Computed values

ThCr2Si2-type BaRu2As2 (I4/mmm)
functional: LDA
DOS within ~0.2 eV of E_F: 0.344 states/eV per atom

Ca8Bi3PO2 (Amm2)
functional: PBEsol
harmonic mean of the directional hole effective masses: 0.225 m₀

HfZrSnS3Se3 (Cm, monoclinic)
functional: PET-OMAD-S+D3(BJ) (machine-learned potential)
lowest zone-center optical phonon frequency (negative if imaginary): 54.09 cm-1

Sc5Ag4In (P4/mmm, tetragonal), +2.25% equibiaxial strain in (001)
functional: PBEsol
DOS within ~0.2 eV of E_F: 0.908 states/eV per atom
total energy per atom referenced to zero strain: 5.609 meV atom⁻¹
average in-plane stress (tensile positive): 2.092 GPa

Co5Al4Ge (P4/mmm)
functional: PBEsol
DOS within ~0.2 eV of E_F: 0.495 states/eV per atom
largest single-site spin moment (m_max): 0.548 μ_B

Y4AlSiNO8 (P2_1/c, monoclinic)
functional: PBEsol
lattice constant a: 7.577 Å
b: 10.36 Å
cell length c: 10.80 Å
volumetric mass density: 4.594 g/cm³
⟨d_NN⟩: 1.912 Å
interaxial angle β in the conventional cell: 109.6 deg
expt.: a = 7.449, b = 10.393, c = 11.056 Å (300 K, powder XRD, on the paper's own axes)

V2Co (I4/mcm)
functional: PBEsol
calculated band-gap energy: 0.00 eV

Sb2Ga3As5 (Imm2, orthorhombic)
functional: PBEsol
harmonic mean of the directional hole effective masses: 0.262 m₀